First-principles data

HgCdP4 in Pc
functional: r2SCAN+rVV10
formation energy from the elements: -0.1 eV/atom

ordered Cs<sub>0.5</sub>Rb<sub>0.5</sub>F in #225
functional: r2SCAN
calculated smallest direct gap: 7.19 eV

SrMgTaN<sub>3</sub> in #9
functional: DD-r2SCANH with spin-orbit coupling
calculated energy band gap: 4.6 eV

La<sub>3</sub>Y<sub>3</sub>Al<sub>2</sub> in #187
functional: r2SCAN
formation energy from the elements: -0.2 eV/atom

Ca3Co4Si4 in I-43m
functional: PBEsol
phonon-limited TCR at room temperature: 0.40 % per K

KCu4S3 in P4/mmm
functional: r2SCAN+rVV10
V/N: 17 Å3/atom

Li7Au2N3 in R-3m
functional: r2SCAN
pure quadrupole resonance frequency of ⁷Li: 0.262 MHz
lithium-7 quadrupolar coupling: 0.524 MHz

PaO (protactinium monoxide) in #221
functional: r2SCAN
V/N: 17 Å3/atom
lab value: PaO (Fm-3m): volume 15.26 Å³/atom (diffraction)

ordered Na<sub>0.5</sub>Li<sub>1.5</sub>SO<sub>4</sub> in #147
functional: HSE06, on the structure from r2SCAN
HSE06 electronic dielectric constant: 2.35

NaHf<sub>3</sub>HF<sub>12</sub> in #15
functional: r2SCAN
formation energy from the elements: -3.6 eV/atom

Na<sub>2</sub>HgTiO<sub>4</sub> in #13
functional: r2SCAN
V/N: 12 Å3/atom

Ni3Zn5 in P4/mmm
functional: r2SCAN
V/N: 12 Å3/atom